Computed values

Crystal & Symmetry & Case & Method & Remark & Result & lab value \\
\hline
VAuZn$_2$ & P4/mmm, tetragonal & - & GGA-PBEsol & - & N(E) within ~0.2 eV of E$_F$ 0.602 states/eV per atom; average v$_F$ 3.925 10⁵ m/s & - \\
In$_5$AlN$_6$ & Cm, monoclinic & +2.25% uniaxial strain along [100], other dimensions held & GGA-PBEsol & - & ΔE vs. the undeformed cell 4.984 meV/atom; σ (uniaxial, tension positive) 5.035 GPa & - \\
MgNiCr$_4$O$_8$ & F-43m, cubic & - & GGA-PBEsol & doubtful & N(E) within ~0.4 eV of E$_F$ 0.358 states/eV per atom; spin polarisation in the vicinity of the Fermi level 97.81 %; maximum atom-resolved spin moment 2.726 μ_B & - \\
LaScAl$_2$O$_6$ & Imm2, orthorhombic & - & GW (G0W0 from PBE) & - & calculated bandgap energy 6.03 eV & - \\
ordered Cu$_2$Sb$_{0.75}$As$_{0.25}$ & P4mm, tetragonal & - & SevenNet-l3i5 (machine-learned potential) & without LO-TO splitting & highest Γ-point phonon frequency 194 cm⁻¹ & - \\
body-centered cubic cobalt & - & - & GGA-PBEsol & - & N(E) within ~0.2 eV of E$_F$ 1.488 states/eV per atom; average v$_F$ 3.160 10⁵ m/s; spin polarisation in the vicinity of the Fermi level -80.59 %; maximum atom-resolved spin moment 1.700 μ_B & Co (Im-3m): ordered moment 1.7 μB (film, for Co) \\
alpha-silicon nitride & - & - & SevenNet-0 (machine-learned potential) & - & V/N 10.7 Å3/atom & volume 10.49 Å³/atom (diffraction) \\
cubic BTO & Pm-3m, cubic & +3% uniaxial strain along [001] & GGA-PBEsol & - & effective mass of electrons 0.57 m₀ & BaTiO3 (P4mm): electron mass 6.5 m_e (n-type) \\
PbVO$_3$ & P4mm, tetragonal & +1.6% biaxial strain in the (110) plane, other dimensions held & r2SCAN meta-GGA & - & maximum atom-resolved spin moment 1.015 μ_B; ΔE vs. the undeformed cell 3.202 meV/atom; mean biaxial stress (tension positive) 2.710 GPa & - \\
TiSnS$_2$Se$_2$ & Cm, monoclinic & - & PET-OMat-S (machine-learned potential) & - & minimum optical phonon frequency ω$_{min}$ at the Γ point (imaginary modes negative) 33.47 cm⁻¹ & - \\
HfSSe & P3m1, trigonal & - & DFT-LDA & - & ΔH$_f$ -1.63 eV per atom & - \\
NaLiNb2O6 & R3 & - & PBE0@PBE & - & calculated lowest direct band-gap energy E$_{dir}$ 5.860 eV & - \\
AgCuN & Cmce, orthorhombic & - & PET-OMAD-S (machine-learned potential) & doubtful: it relaxed to a cell whose proportions differ from the given one's by over 8% & compression modulus 112 GPa & - \\
CuCo$_2$AlO$_4$ & C2/m, monoclinic & - & PET-OMAD-S (machine-learned potential) & - & V/N 9.8 Å3/atom & - \\
T2-V$_5$B$_2$Si & - & +2% uniaxial strain along [001], other dimensions held & GGA-PBEsol & - & N(E) within ~0.4 eV of E$_F$ 0.478 states/eV per atom; ΔE vs. the undeformed cell 5.518 meV/atom; σ (uniaxial, tension positive) 8.032 GPa & - \\
Ni2ZnSi & Fm-3m & - & GGA-PBEsol & - & V/N 11.1 Å3/atom & - \\
Sr$_2$CaTi$_2$O$_7$ & I4mm, tetragonal & +2.25% biaxial strain in the (100) plane, other dimensions held & PET-MAD-S 1.6 (machine-learned potential) & - & ΔE vs. the undeformed cell 13.61 meV/atom; mean biaxial stress (tension positive) 7.211 GPa & - \\
Pt$_3$GeSe$_4$ & - & 2D form & GGA-PBE & - & calculated bandgap energy 0.22 eV & - \\
wurtzite indium antimonide & - & - & rSCAN & - & calculated bandgap energy 0.00 eV & InSb (cubic, F-43m): band gap 0.18 eV (300 K) \\
18H-SiC & P3m1 & - & GGA-PBEsol & - & calculated bandgap energy 1.88 eV & SiC (3C): band gap 2.3 eV (indirect; same value listed for 0 K and room temperature) \\
BiNiWO$_6$ & C2/m, monoclinic & - & PBE+U & - & V/N 13.0 Å3/atom & - \\
B1 tantalum carbide & - & - & DFT-LDA & without LO-TO splitting & highest Γ-point phonon frequency 575 cm⁻¹ & - \\
Ga$_4$B$_3$Sb$_7$ & R3m, rhombohedral & - & r2SCAN+D3(BJ)-ATM & - & calculated bandgap energy 0.00 eV & - \\
ordered W$_{0.5}$Mo$_{0.5}$Te$_2$ & P-3m1, trigonal & - & GLLB-SC & - & effective mass of electrons 0.50 m₀ & - \\
molybdenum ditelluride & - & 2D form & DFT-LDA & - & calculated bandgap energy 1.06 eV & - \\
ordered Si$_{0.5}$Ge$_{0.5}$ & P-3m1, trigonal & -1.2% biaxial strain in the (0001) plane & GGA-PBEsol & without LO-TO splitting & highest Γ-point phonon frequency 486 cm⁻¹ & Si0.5Ge0.5 (diamond-type random alloy, Fd-3m): highest zone-centre phonon 490 cm⁻¹ (film, 300 K, Raman scattering) \\
VS2 & P-3m1 & - & PBE+D3(BJ) & - & V/N 16.0 Å3/atom & - \\
ordered ZnSn$_{0.5}$Ge$_{0.5}$O$_3$ & R3, rhombohedral & -1.5% biaxial strain in the (0001) plane & rigid-ion Morse (force field) & - & V/N 10.0 Å3/atom & - \\
Pd$_2$PtCo$_3$O$_6$ & C2/m, monoclinic & +1.5% biaxial strain in the (010) plane & PW91 & - & N(E) within ~0.4 eV of E$_F$ 0.293 states/eV per atom & - \\
PdNi$_3$Ge$_2$Si$_2$ & Pm, monoclinic & +0.8% biaxial strain in the (100) plane & GGA-PBEsol & - & length of lattice vector a 5.296 angstrom; cell length b 3.437 angstrom; lattice parameter c 5.860 angstrom; theoretical density 7.535 g/cm³; mean nearest-neighbor separation 2.330 angstrom; shortest bond length from Si to its first coordination sphere 2.299 angstrom & - \\
PtZrSnSe6 & - & sheet & DFT-LDA & - & calculated lowest direct band-gap energy E$_{dir}$ 0.967 eV & - \\
KScSn2O6 & Amm2 & - & MACE-MPA-0 (machine-learned potential) & - & minimum optical phonon frequency ω$_{min}$ at the Γ point (imaginary modes negative) 57.54 cm⁻¹ & - \\